Computed values

| compound | symmetry | case | method | remark | result | measured |
|---|---|---|---|---|---|---|
| orthorhombic Ag1 Hf1 S4 Sc1 | Imma | -3% uniaxial strain along [010] | DFT-PBEsol | - | average volume per atom 21.0 Å3/atom | - |
| hexagonal H1 Ho1 S1 | P6̄m2 | - | PBEsol+SOC | - | electronic density of states near the Fermi level (within about 0.2 eV) 1.244 states/eV per atom; maximum atom-resolved spin moment 3.689 μB; magnitude of the largest atomic orbital magnetic moment 4.042 μB | - |
| tetragonal Au2 Co1 Sn1 | P4/mmm | - | optB88-vdW+SOC | - | magnetic moment 0.37 μB/atom | - |
| Sn2BAs | Cmcm | - | DFT-PBEsol | without LO-TO splitting | highest-frequency Γ mode without LO–TO splitting 1160 cm^-1 | - |
| rhombohedral ordered HgS₀.₅Se₀.₅ | R3m | R3m order with 25% unlike pairs | Stillinger-Weber (force field) | - | average volume per atom 26.6 Å3/atom | - |
| cubic Ba2 Fe1 O6 Pt1 | Fm3̄m | +1.6% biaxial strain in the (110) plane | OFR2 | - | magnetic moment 0.59 μB/atom | - |
| orthorhombic indium monosulfide (InS) | Pnnm | +3% uniaxial strain along [100] | DD-RSH-CAM | - | computed Eg 2.76 eV | unstrained InS (orthorhombic, Pnnm): band gap = 2.07 eV (4.2 K) |
| AgCuIn2Se4 | I-42m | - | HSEsol | - | computed Eg 0.50 eV | AgCuIn2Se4 (alloy, I-42d): band gap = 1.14 eV (film, optical absorption) |
| trigonal Cd3 Mg3 Se4 Te2 | P3m1 | - | DFT (LDA) | - | heat of formation -0.77 eV per atom | - |
| tetragonal scheelite lutetium niobate | - | - | DFT-PBEsol | doubtful | electron effective mass m* 2.12 m_0 | - |
| orthorhombic Ir1 Mn1 Pt1 Ti1 | Pmmm | - | DFT-PBEsol | - | lowest ω_opt(Γ) (< 0 if imaginary) 107.1 cm^-1 | - |
| monoclinic Cd3 Hg3 S3 Se2 Te1 | Cm | - | r2SCAN+D3(BJ) | doubtful: the gap is so narrow that the bands may be crossed or inverted | computed Eg 0.04 eV | - |
| B2 tin telluride | - | - | MS2 | - | electronic density of states near the Fermi level (within about 0.2 eV) 0.661 states/eV per atom; average electron speed at the Fermi level 8.869 10⁵ m/s | - |
| hexagonal Ga2 Lu3 Mg3 Ni1 | P6̄2m | - | PET-OMat-S (machine-learned potential) | - | K0 64 GPa | - |
| monoclinic Nb4 Pt1 Ru5 | C2/m | - | DFT-PBEsol | - | lowest ω_opt(Γ) (< 0 if imaginary) 85.24 cm^-1 | - |
| cubic O6 Pb2 Sb1 Y1 | Fm3̄m | - | GW (G0W0@r2SCAN) | - | E_onset (α = 10 μm⁻¹) 3.936 eV; R(589 nm) 17.78 %; index of refraction at 589 nm 2.458; optical extinction coefficient at a wavelength of 589 nm 0.000; index of refraction at 193 nm 2.152; optical extinction coefficient at a wavelength of 193 nm 1.724 | - |
| TaNb3N4 | C2/m | - | rev-vdW-DF2 | - | computed Eg 0.00 eV | - |
| MgCdCl2 | C2/m | - | r2SCAN+rVV10 | - | average volume per atom 25.2 Å3/atom | - |
| trigonal C1 Hf1 Nb1 S1 | P3̄m1 | - | MACE-MPA-0 (machine-learned potential) | - | modulus of rigidity (Hill average) 108.1 GPa; Young's modulus E in the Hill approximation 271.8 GPa; Γ-point frequency of the computational cell's topmost phonon branch 477.8 cm^-1; E − E(P6̄m2 ordering) -17.86 meV/atom; VRH Poisson's ratio 0.257; aggregate compressional wave velocity VP 6.011 km s⁻¹ | - |
| monoclinic In4 Na4 Po3 Te1 | Cm | - | PET-MAD-S 1.6 (machine-learned potential) | - | modulus of rigidity (Hill average) 10.28 GPa; Young's modulus E in the Hill approximation 26.84 GPa; VRH Poisson's ratio 0.306; aggregate compressional wave velocity VP 2.597 km s⁻¹; aggregate shear-wave velocity VS 1.373 km s⁻¹; elastic-constant Debye temperature TD 142.3 K | - |
| rhombohedral ordered AlAs₀.₇₅Sb₀.₂₅ | R3m | -1% uniaxial strain along [0001] | HSEsol | - | computed Eg 1.22 eV | - |
| trigonal Mo3 S3 Se2 Te1 | P3m1 | - | GFN1-xTB (tight binding) | doubtful: it relaxed to a cell whose proportions differ from the given one's by over 8% | C13 15.36 GPa; C33 104.5 GPa; C44 13.78 GPa; VRH Poisson's ratio 0.250 | - |
| Ge1 Se1 Te1 | - | freestanding sheet, -1% biaxial strain in its plane | hybrid DFT (HSE06) | - | computed Eg 0.00 eV | - |
| orthorhombic Bi1 La2 O4 Te2 Y1 | Amm2 | - | DFT-PBEsol | - | computed Eg (direct) 1.349 eV | - |
| V4C2AsSe | P-6m2 | - | PBEsol+DMFT | - | max. long-lived d moment (PM state) 0.271 μB; largest instantaneous d-shell magnetic moment 1.822 μB; ratio of the quasiparticle effective mass to the band mass 1.277 | - |
| CuInSn | R-3m | - | SOGGA11 | - | average volume per atom 22.7 Å3/atom | - |
| monoclinic Cu6 Ni1 | C2/m | - | hybrid DFT (HSE06) | - | average volume per atom 11.7 Å3/atom | - |
| NbCo4Ti5 | P4/mmm | at 9 GPa | PBEsol+DMFT | - | computed Eg 0.00 eV | - |
| cubic Cu1 Ir4 Ti1 | F4̄3m | - | DFT-PBEsol | - | lowest ω_opt(Γ) (< 0 if imaginary) -96.70 cm^-1 | - |
| tetragonal Bi2 Cs1 Mg4 Sb1 | P4/mmm | - | DFT-PBEsol | doubtful | electron effective mass m* 0.22 m_0 | - |
| Ru2CuAl | P4/mmm | - | PET-OMat-S (machine-learned potential) | - | heat of formation -0.12 eV per atom | - |
| orthorhombic silica (SiO₂) | P2₁2₁2₁ | +2% biaxial strain in the (010) plane | DFT (r2SCAN) | - | computed Eg 6.25 eV | unstrained SiO2 (amorphous, fused silica): band gap = 8.9 eV |